compound & space group & theory & remark & volume [Å³/atom] & experiment \\
\hline
2H-tungsten ditelluride & - & rev-vdW-DF2 & - & 25.5 & - \\
rocksalt lead selenide & Fm-3m, cubic & PET-OMAD-S (machine-learned potential) & - & 28.4 & volume = 28.71 Å³/atom (diffraction) \\
MgCd₂O₃ & Cm, monoclinic & MACE-MPA-0 (machine-learned potential) & - & 15.3 & - \\
hafnium disulfide & P6₃/mmc, hexagonal & LDA & - & 20.4 & - \\
rorisite (CaFCl) & P4/nmm, tetragonal & r²SCAN & - & 17.1 & volume = 17.23 Å³/atom (diffraction) \\
Te₂As₂S & C2/m, monoclinic & PET-OMat-S+D3(BJ) (machine-learned potential) & doubtful: it relaxed to a cell whose proportions differ from the given one's by over 8% & 25.0 & - \\
ordered Sb₂Se₁.₅Te₁.₅ & Pm, monoclinic & MACE-MPA-0+D3(BJ) (machine-learned potential) & - & 28.8 & - \\
Li7Au2N3 & R-3m & PET-MAD-S 1.6 (machine-learned potential) & - & 11.5 & - \\
GeCSi₆ & Pm, monoclinic & GFN1-xTB (tight binding) & - & 19.2 & - \\
L12 FeNi₃ & Pm-3m, cubic & GGA-PBEsol & - & 10.6 & volume = 11.14 Å³/atom (diffraction) \\
LaNi₂As₂ & I4/mmm, tetragonal & r²SCAN & - & 17.3 & - \\
PtPd₃Si₂Ge₂ & Cmc2₁, orthorhombic & GGA-PBEsol & - & 15.3 & - \\